{"formula": "Zr2CN", "sg": "P4/mmm, #123", "case": "-1.2% biaxial strain in the (001) plane", "xc": "DFT-PBE", "strain normal to the (001) plane [%]": 0.534}
{"formula": "HfPtS4", "sg": "P2/m", "xc": "DFT (LDA)", "mean electron effective mass [electron masses]": 0.43}
{"formula": "Ba2LaSbO6", "sg": "R-3", "case": "-1% biaxial strain in the (0001) plane", "xc": "DFT (LDA)", "mean electron effective mass [electron masses]": 0.65}
{"formula": "Ga3AlN2As2", "sg": "P3m1, #156", "xc": "PBE+D3(BJ)", "volume [Å³ per atom]": 16.6}
{"formula": "HfSi2N4", "sg": "Cc, #9", "xc": "DFT-PBE", "volume [Å³ per atom]": 10.9}
{"formula": "rutile ZnF2", "sg": "P42/mnm", "xc": "DFT-r2SCAN", "lowest optical phonon at the zone centre (negative if imaginary) [cm⁻¹]": 58.09, "mean electronic relative permittivity": 2.417, "long-wavelength refractive index (mean over directions)": 1.555, "birefringence (extraordinary less ordinary index)": 0.032, "lab value": "refractive index 1.497 (rutile, single crystal)"}
{"formula": "VSe2", "case": "sheet", "xc": "HSEsol", "ionization potential [eV]": 6.27}
{"formula": "Hf2Ag", "sg": "I4/mmm", "xc": "DFT-PBEsol", "formation energy [eV per atom]": -0.14}
{"formula": "WMoO6", "sg": "P4mm, #99", "xc": "SevenNet-l3i5 (machine-learned potential)", "remark": "without LO-TO splitting", "highest zone-center phonon frequency [cm⁻¹]": 979}
{"formula": "zirconium disulphide", "sg": "Fm-3m, #225", "xc": "DFT-HSE06", "computed band gap [eV]": 0.60, "lab value": "ZrS2 (P-3m1): band gap 1.82 eV"}
{"formula": "NaCl-type gallium mononitride", "xc": "HSE03", "computed band gap [eV]": 1.64, "lab value": "GaN (wurtzite, P63mc): band gap 3.5 eV"}
{"formula": "zinc-blende InP", "sg": "F-43m", "case": "+1.5% uniaxial strain along [110], other dimensions held", "xc": "DFT-r2SCAN", "mean distance to the nearest neighbour [Å]": 2.565, "shortest distance from P to its first shell of neighbours [Å]": 2.565, "longest distance from P to its first shell of neighbours [Å]": 2.575}
{"formula": "cubic perovskite potassium trifluoromanganate", "sg": "Pm-3m, #221", "xc": "DFT-PBE", "bulk modulus [GPa]": 62, "lab value": "bulk modulus 63.22 GPa (perovskite, single crystal, 298 K, isothermal, ultrasonic pulse)"}
{"formula": "WTi3Si4", "sg": "Pmm2, #25", "case": "+1% biaxial strain in the (010) plane", "xc": "DFT-PBEsol", "density of states within about 0.2 eV of the Fermi level [states/eV per atom]": 0.518, "energy relative to the unstrained cell [meV/atom]": 2.151, "mean in-plane stress, positive in tension [GPa]": 2.272}
{"formula": "Co5Ru3", "sg": "P-6m2, #187", "xc": "PW91", "computed band gap [eV]": 0.00}
{"formula": "Ir2Cu", "sg": "I4/mcm, #140", "xc": "DFT-PBEsol", "volume [Å³ per atom]": 13.5}